Simulation summary

Mo6Ta (space group R-3m) by HISS → calculated bandgap 0.00 eV
CuKRbP (space group P2_1/m) by HSE06 → mean K-site bond distance (CN = 7) 3.450 Å
Tl-2212 (Tl2Cu2CaBa2O8), +1.6% uniaxial strain along [100] by PBEsol → average volume per atom 14.6 Å³ per atom [experimental value: unstrained Tl2Cu2CaBa2O8 (I4/mmm): volume 14.52 Å³/atom (diffraction)]
MgGeF6 (space group P-31c) by r²SCAN → median ħω of optical transitions 16.14 eV
In5N2PAs2 (space group R3m) by PET-MAD-S 1.6 (machine-learned potential) (remark: without LO-TO splitting) → ω_max(Γ) 535 cm^-1
pseudowollastonite-type SrSiO3, -1% biaxial strain in the (010) plane by MACE-MPA-0 (machine-learned potential) → strain energy per atom 1.377 meV/atom, mean in-plane stress σ_∥ (positive = tensile) -1.438 GPa
BaScCuS3 (space group Cmcm) by BLYP → calculated bandgap 0.89 eV [experimental value: optical gap 2.06 eV (at an unstated temperature, by diffuse reflectance, on a powder)]
RuBa2LiO6 (space group I4/mmm), on the lattice of LiSr2RuO6 by r²SCAN → bulk modulus 148 GPa
GaKC2O6 (space group R-3) by MN15 → energy at which optical absorption first reaches 10 per micrometre 9.216 eV, R at 589 nm 4.413 %, real refractive index (589 nm) 1.532, Im(ñ) at 589 nm 0.000, real refractive index (193 nm) 1.625, Im(ñ) at 193 nm 0.000
Sr2ZnO2Cl2 (space group C2/m) by r²SCAN+rVV10 → average volume per atom 20.1 Å³ per atom
GdRbTe2 (space group R-3m) by PBEsol → formation energy -1.39 eV atom⁻¹
purple plague (AuAl2) (space group Fm-3m), +1% uniaxial strain along [110] by HSE06 → density of states within about 0.2 eV of the Fermi energy 0.258 states/eV per atom, ⟨v_F⟩ 12.78 10⁵ m/s